Calculated properties

At the r2SCAN meta-GGA level, trigonal Cd<sub>3</sub>S<sub>2</sub>Se (P31m, no. 157) shows a V/N of 26.5 Å^3/atom.
According to r2SCAN meta-GGA, orthorhombic Y<sub>4</sub>As<sub>3</sub>Sb (Cmmm, no. 65) has a V/N of 26.0 Å^3/atom.
Measurements on unstrained MoB (I41/amd) find a volume of 10.23 Å³/atom (diffraction). According to rev-vdW-DF2, beta-MoB (Cmcm, no. 63) (-1.6% equibiaxial strain in (001)) has a V/N of 10.1 Å^3/atom.
According to PET-OMat-S (machine-learned potential), monoclinic Ta<sub>5</sub>Cr (C2/m, no. 12) has a V/N of 17.2 Å^3/atom.
At the BEEF-vdW level, cubic Sc<sub>4</sub>Pt<sub>4</sub>BiSb<sub>3</sub> (P-43m, no. 215) shows a V/N of 22.4 Å^3/atom.
At the HSE06 hybrid DFT level, monoclinic Si<sub>4</sub>GeC<sub>3</sub> (Cm, no. 8) shows a V/N of 12.8 Å^3/atom.
According to SevenNet-0 (machine-learned potential), monoclinic Pb<sub>3</sub>Sn<sub>3</sub>Se<sub>2</sub>Te<sub>4</sub> (C2/m, no. 12) (-1.5% equibiaxial strain in (010)) has a V/N of 31.8 Å^3/atom.
According to rVV10, ZrSHCl (R3m) (+1.2% uniaxial strain along [1-100]) has a V/N of 17.4 Å^3/atom.
According to DFT (PBEsol), trigonal Hg<sub>2</sub>Cd<sub>4</sub>S<sub>3</sub>Se<sub>3</sub> (P3m1, no. 156) has a V/N of 26.6 Å^3/atom.
According to r²SCAN+rVV10, rhombohedral PbSnSSe (R-3m, no. 166) (-3% equibiaxial strain in (0001)) has a V/N of 25.7 Å^3/atom.
Experimentally, unstrained Ta3Au (Pm-3n) has a volume of 17.78 Å³/atom (diffraction). According to HSE12s, A15 Ta3Au (Pm-3n) (-0.5% uniaxial strain along [001]) has a V/N of 17.7 Å^3/atom.
At the r2SCAN meta-GGA level, B4N2AsP (Pm) (at 3 GPa) shows a V/N of 9.0 Å^3/atom.
At the DFT (PBEsol) level, trigonal CsNaMoCl<sub>6</sub> (P312, no. 149) (-2.4% equibiaxial strain in (0001)) shows a V/N of 32.5 Å^3/atom.
According to r2SCAN meta-GGA, Cu2ZnSiO4 (C2/m) has a V/N of 10.3 Å^3/atom.
According to DFT (PBEsol), chalcopyrite GaAlAs<sub>2</sub> has a V/N of 22.8 Å^3/atom.
According to DFT (PBEsol), rhombohedral ScBiSbInO<sub>6</sub> (R3, no. 146) has a V/N of 14.2 Å^3/atom.
According to DFT-LDA, cubic La<sub>3</sub>CoSn (Pm-3m, no. 221) (-1.6% equibiaxial strain in (111)) has a V/N of 27.5 Å^3/atom.
At the HSE06 hybrid DFT level, Ba4Zn2AsP3 (Cm) shows a V/N of 29.2 Å^3/atom.
Measurements on Rh (Fm-3m) find a volume of 13.75 Å³/atom (diffraction). At the DFT (PBEsol) level, Rh (R-3m) shows a V/N of 13.5 Å^3/atom.
At the HSE06 hybrid DFT level, monoclinic KBaGaO<sub>3</sub> (C2/m, no. 12) shows a V/N of 19.5 Å^3/atom.
According to PET-MAD-S 1.6 (machine-learned potential), tetragonal Ni<sub>4</sub>Se<sub>3</sub>O (I-42m, no. 121) has a V/N of 15.5 Å^3/atom.
According to SevenNet-l3i5 (machine-learned potential), orthorhombic AlGa<sub>2</sub>NAs<sub>2</sub> (Imm2, no. 44) has a V/N of 18.5 Å^3/atom.
Measurements on unstrained PbO2 (Pbcn) find a volume of 13.49 Å³/atom (diffraction). At the SCAN level, alpha-PbO<sub>2</sub> (Pbcn, no. 60) (under uniaxial strain of +0.5% in the [100] direction) shows a V/N of 13.8 Å^3/atom.
At the MACE-MPA-0 (machine-learned potential) level, monoclinic NaCd<sub>2</sub>AlSe<sub>3</sub>S (Cm, no. 8) shows a V/N of 27.7 Å^3/atom.